optB88-vdW predicts that gamma-TeO2 (P212121) (+1.5% shear strain between [010] and [001]) (remark: doubtful: it relaxed to a cell whose proportions differ from the given one's by over 8%) has a computed smallest direct gap of 2.861 eV. In experiments on unstrained TeO2 (alpha-TeO2 (paratellurite), P41212), the smallest direct gap is 3.79 eV (powder, diffuse reflectance spectroscopy).

HSEsol+SOC predicts that orthorhombic Sr2OI2 (Ibam, No. 72) has a computed smallest direct gap of 4.040 eV.

SCAN gives tetragonal scandium tantalate (ScTaO4) (I-4m2, No. 119) (-1.5% uniaxial strain parallel to [001]) a computed smallest direct gap of 3.474 eV.

LAK gives tetragonal GaAl2As2P (I-4m2, No. 119) a computed smallest direct gap of 2.192 eV.

TASK gives orthorhombic platinum tetrafluoride (PtF4) (Fdd2, No. 43) a computed smallest direct gap of 1.825 eV.

CAM-B3LYP gives orthorhombic SiS2 (Ibam) a computed smallest direct gap of 7.274 eV.

HSE06 hybrid DFT gives monoclinic Mg4TaNbN6 (Cm, No. 8) (under 7.5 GPa pressure) a computed smallest direct gap of 2.839 eV.

SOGGA11-X gives tetragonal In3CuCl4 (I-42m, No. 121) a computed smallest direct gap of 4.279 eV.